First-principles data

Q: What does derived from a search for surface states (r2SCAN) give for CdSb2O6 (space group P-31m)?
A: The semi-local surface gap normalised to the bulk value, Eg,surf/Eg,bulk is 91 %.

Task: estimate the r2SCAN result for the (112) surface of Mn5Ga2Al (space group I4/mmm).
Answer: γ_surf 1.6 J m-2

Q: What does HSE06 give for the strontium actinium oxide Sr2Ac2O5 (space group Cmce)?
A: The ΔEf is -3.0 eV/atom.

Q: What does HSE06+D3 give for the silver indium gallium telluride Ag2InGaTe4 (space group I-4)?
A: The calculated minimum direct band gap is 1.27 eV, the calculated energy gap including spin-orbit interaction is 1.03 eV, the ρ is 6.15 g/cm^3 and the decomposition energy (negative if stable) is 2 meV atom⁻¹.
Experimentally, AgGa0.5In0.5Te2 (alloy, I-42d) has a band gap of 1.12 eV (film, 295 K, optical absorption edge).

Q: What does HSE06 give for the barium cerium europium oxide BaCe2EuO6 (space group Pmc2_1) (remark: the magnetic order is undecided)?
A: The total magnetic moment per atom is 0.7 μB per atom.

Task: estimate the r2SCAN result for the neutral platinum vacancy in rubidium platinum silicide RbPtSi (space group Cmce).
Answer: net moment change per monovacancy (ΔM_vac) 0.00 Bohr magnetons

Q: What does HSE06 give for Be2PbGeP4 (space group I-4)?
A: The calculated minimum direct band gap is 1.28 eV.

Q: What does r2SCAN+rVV10 give for Ba3SbP (space group P2_1/c)?
A: The ρ is 4.75 g/cm^3, the decomposition energy (negative if stable) is 29 meV atom⁻¹ and the atomisation energy per atom is 3.85 eV/atom.

Task: estimate the r2SCAN+rVV10 result for the potassium platinum sulfide KPt2S3 (space group R-3m).
Answer: ρ 6.46 g/cm^3, decomposition energy (negative if stable) -33 meV atom⁻¹ and atomisation energy per atom 4.49 eV/atom
In the lab, KPt2S3 (phase not stated) shows a density of 6.44 g/cm³ (288 K).

Task: estimate the r2SCAN result for the copper magnesium indium sulfide Cu2MgIn2S5 (space group Cm).
Answer: optical dielectric constant calculated with r2SCAN 7.35

Task: estimate the r2SCAN result for GdNiO2 (space group P21/m).
Answer: bulk modulus B 123 GPa

Task: estimate the r2SCAN result for ScAu2Al (space group Fm-3m).
Answer: ρ 11.03 g/cm^3, decomposition energy (negative if stable) 28 meV atom⁻¹, atomisation energy per atom 4.33 eV/atom and DOS at the Fermi level 0.44 per eV per atom

Task: estimate the the study of doping limits (r2SCAN, against HSE06's band edges) result for Cd2TeSe (space group P-4m2).
Answer: CBM energy minus n-type Fermi-level pinning energy -0.778 eV and p-type doping limit above the VBM -0.17 eV

Q: What does r2SCAN give for NbSn intermetallic (space group P2_13)?
A: The ΔEf is -0.1 eV/atom.

Q: What does HSE06 give for the cadmium manganese aluminum selenide CdMnAl4Se8 (space group P-4)?
A: The calculated band-gap energy is 3.1 eV.

Task: estimate the r2SCAN result for rock-salt ZrS (space group Fm-3m) (spin-restricted).
Answer: average volume per atom 18 Å³ per atom
Measurements on ZrS (P4/nmm) find a volume of 19.88 Å³/atom (diffraction).

Task: estimate the r2SCAN+rVV10 result for Sc6Ru7Ga16 intermetallic (space group Fm-3m).
Answer: elastic shear modulus 63 GPa and Young's modulus (Y) 165 GPa

Task: estimate the r2SCAN result for the (010) surface of SrPdTl2 intermetallic (space group Cmcm).
Answer: γ_surf 0.5 J m-2

Task: estimate the r2SCAN result for Hf4In2CN (space group P-3m1).
Answer: ΔEf -1.0 eV/atom

Q: What does r2SCAN give for the vanadium gallium carbide V5GaC2 (space group Immm)?
A: The E_surf for the lowest-energy termination of the most easily formed face in the C-rich limit is 2.55 J m-2.

Task: estimate the r2SCAN result for scheelite-type CaSeO4.
Answer: elastic shear modulus 43 GPa and Young's modulus (Y) 111 GPa

Q: What does r2SCAN give for YCu2Ga2 intermetallic (space group I4/mmm)?
A: The ΔEf is -0.5 eV/atom.

Task: estimate the r2SCAN result for the (210) surface of HfZrIr intermetallic (space group Fmmm).
Answer: γ_surf 2.0 J m-2

Q: What does HSE06 with spin-orbit coupling give for AuBi2 intermetallic (space group Pa-3)?
A: The SOC-induced band gap narrowing (HSE06) is 0.00 eV.

Q: What does r2SCAN+rVV10 give for La2Mg5Ag3 intermetallic (space group Cmc2_1)?
A: The ρ is 5.06 g/cm^3, the decomposition energy (negative if stable) is 38 meV atom⁻¹, the atomisation energy per atom is 2.88 eV/atom and the DOS at the Fermi level is 0.67 per eV per atom.

Task: estimate the r2SCAN result for Bi2Cu5B4O14 (space group P-1).
Answer: ΔEf -1.6 eV/atom

Q: What does r2SCAN+rVV10 give for Sb2Te2S (space group R-3m)?
A: The bulk modulus B is 32 GPa.

Q: What does r2SCAN give for the neutral zinc vacancy in hafnium zinc nitride Hf2ZnN (space group Cmcm)?
A: The net moment change per monovacancy (ΔM_vac) is 0.00 Bohr magnetons.

Q: What does r2SCAN+rVV10 give for the neutral bismuth vacancy in CsGaBi intermetallic (space group P4/nmm) (Bi-rich conditions)?
A: The energy of formation is 1.7 eV.

Task: estimate the r2SCAN result for Cu5Nb24S40 (space group Cm).
Answer: ρ 5.05 g/cm^3, decomposition energy (negative if stable) 60 meV atom⁻¹, atomisation energy per atom 5.41 eV/atom and DOS at the Fermi level 0.24 per eV per atom

Q: What does r2SCAN give for the barium terbium silver telluride BaTbAgTe3 (space group Cmcm)?
A: The ΔEf is -1.5 eV/atom.

Task: estimate the r2SCAN result for the yttrium rhenium oxide Y5Re2O12 (space group C2/m).
Answer: degree of elongation of the equilibrium particle shape 1.17, equilibrium crystal shape (ECS) flatness 1.2, Wulff area ratio A_{hkl}/A_total for the dominant form 55 %, Wulff-averaged surface energy 1.209 J m-2, energy of formation for a particle 5 nanometres in size -3.049 eV/atom and Wulff crystal sphericity 0.88